Calculated properties

| crystal | space group | system | method | remark | result | experiment |
|---|---|---|---|---|---|---|
| Co2NiRuSi8 | C2/m, #12 | at a pressure of 12 GPa | DFT-PBE | - | mean density of states in a window of roughly ±0.4 eV centred on EF 0.329 states/eV per atom | - |
| MoSSe | P-6m2 | +1.6% biaxial strain in the (0001) plane, other dimensions held | PBE+D3(BJ) | doubtful | static k value 14 | - |
| InGa3Sb4 | R3m | at 2 GPa | DFT-PBE | - | lattice parameter a 4.407 Å; c-axis length 43.22 Å; density ρ 5.557 g/cm^3; average nearest-neighbour interatomic distance 2.672 Å; minimum distance from Ga to its nearest neighbors 2.648 Å; d_max from Ga to its first coordination shell 2.682 Å | - |
| Ge2La3N3O4 | I-4m2, #119 | - | DFT-r2SCAN | - | density ρ 7.270 g/cm^3; average nearest-neighbour interatomic distance 2.137 Å; lattice parameter a 3.807 Å; c-axis length 21.05 Å; mean bond length between the Ge site and its 5 nearest neighbours 1.909 Å | - |
| NbS3TeW | P3m1, #156 | +1.6% biaxial strain in (0001), no Poisson relaxation | PBE+D3(BJ) | - | average nearest-neighbour interatomic distance 2.501 Å; minimum distance from Te to its nearest neighbors 2.730 Å; d_max from Te to its first coordination shell 2.730 Å | - |
| Ga4La2NiPd | Amm2, #38 | under uniaxial strain of -0.5% in the [010] direction | revPBE | - | mean atomic volume 21 Å^3/atom | - |
| AlGa2N3 | Imm2, #44 | - | DFT-PBEsol | - | mean atomic volume 11 Å^3/atom | - |
| Pb4SSeTe2 | Fmmm, #69 | - | DFT-PBE | - | density ρ 7.764 g/cm^3; average nearest-neighbour interatomic distance 3.106 Å; lattice parameter a 8.932 Å; b lattice parameter 12.74 Å; c-axis length 17.97 Å | - |
| Cl8Hf3Na2 | R3m, #160 | - | PBE0@PBE | - | calculated energy band gap 1.7 eV | - |
| D022 GaMn3 | - | - | DFT-r2SCAN | - | magnetic moment per atom 0.5 Bohr magnetons per atom | saturation moment per atom 0.26 μB (D022) |
| N3NbTa2 | P-6, #174 | - | DFT-PBE | - | G_VRH 177.9 GPa; VRH-averaged elastic modulus E 444.3 GPa; second-order elastic constant C11 510.4 GPa; second-order elastic constant C12 199.3 GPa; second-order elastic constant C13 150.8 GPa; second-order elastic constant C33 630.1 GPa | - |
| AlCo2Ga | P4/mmm, #123 | under uniaxial strain of +2% in the [110] direction | DFT-PBEsol | without LO-TO splitting | highest optical phonon frequency at Γ 365 1/cm | - |
| Al7Co2Cu3Ru2 | P4mm, #99 | - | PET-OMat-S (machine-learned potential) | - | mean atomic volume 13 Å^3/atom | - |
| zinc monoselenide | P4/nmm, #129 | - | PBE+D3(BJ) | - | density ρ 5.567 g/cm^3; average nearest-neighbour interatomic distance 2.519 Å; lattice parameter a 4.072 Å; c-axis length 5.192 Å; minimum nearest-neighbour distance for Zn 2.519 Å | ZnSe (F-43m): density 5.26 g/cm³ (theoretical density) |
| TaRuNiAl | P4mm | - | DFT-PBEsol | - | lowest zone-centre optic mode frequency (negative when imaginary) 136.1 1/cm | - |
| Se6Sn2Ta | P-3m1, #164 | +3% biaxial strain in (0001), no Poisson relaxation | PBE+D3(BJ) | - | calculated energy band gap 0.0 eV | - |
| AlGaInO6Sc | R3, #146 | +1.5% axial strain along [0001] at fixed cross-section | SevenNet-0+D3(BJ) (machine-learned potential) | - | lowest zone-centre optic mode frequency (negative when imaginary) 143.4 1/cm | - |
| AuGeHf | P-62m, #189 | at a pressure of 2 GPa | DFT-PBE | - | mean density of states in a window of roughly ±0.2 eV centred on EF 0.598 states/eV per atom | - |
| Cl2Co2Se5Sr3 | I4/mmm, #139 | - | DFT-PBE | - | mean density of states in a window of roughly ±0.4 eV centred on EF 0.585 states/eV per atom | - |
| GaSbSeTe2 | R3m, #160 | - | DFT (LDA) | - | formation energy per atom -0.2 eV per atom | - |
| Cd2S2SeZn | I-4m2, #119 | -1% equibiaxial strain in (001) | PET-OMat-S (machine-learned potential) | - | mean atomic volume 25 Å^3/atom | - |
| dimagnesium iron hexahydride | Fm-3m, #225 | - | HSE03 | - | calculated energy band gap 3.9 eV | - |
| AlFe2Mn | I4/mmm, #139 | at a pressure of 12 GPa | DFT-PBEsol | - | dilatation ΔV/V -4.625 % | - |
| trigonal trimagnesium diantimonide | - | - | PW91 | without LO-TO splitting | highest optical phonon frequency at Γ 235 1/cm | - |
| AlInSb2 | Cm, #8 | +1% equibiaxial strain in (100) | DFT-PBE | - | mean atomic volume 26 Å^3/atom | - |
| Br2InK | P-3m1, #164 | - | DFT-PBE | - | density ρ 3.449 g/cm^3; average nearest-neighbour interatomic distance 3.351 Å; lattice parameter a 4.641 Å; c-axis length 8.098 Å; mean bond length between the In site and its 6 nearest neighbours 3.372 Å | - |
| B4MoW | P-3m1, #164 | ordered, space group P-3m1, 0% unlike pairs | DFT (LDA) | doubtful: it includes the strain energy of another functional's geometry | formation energy per atom -0.4 eV per atom | - |
| C4Si3Sn | P-43m, #215 | under uniaxial strain of -1.2% in the [111] direction | DFT (LDA) | - | static k value 11 | - |
| B2 CoTi | - | - | DFT (LDA) | doubtful | compression modulus 211 GPa | bulk modulus 154 GPa |
| Ba6GeO10Si | I-42m, #121 | -0.5% equibiaxial strain in (110) | MACE-MPA-0 (machine-learned potential) | - | mean atomic volume 18 Å^3/atom | - |
| K3ZnH5 | I4/mcm | +1.5% biaxial strain in the (001) plane, other dimensions held | DFT-PBEsol | - | average nearest-neighbour interatomic distance 2.128 Å; minimum distance from H to its nearest neighbors 1.646 Å; d_max from H to its first coordination shell 2.748 Å | - |
| CNa2SeZn2 | P4mm, #99 | under uniaxial strain of -1.5% in the [110] direction | DFT-PBEsol | - | mean atomic volume 17 Å^3/atom | - |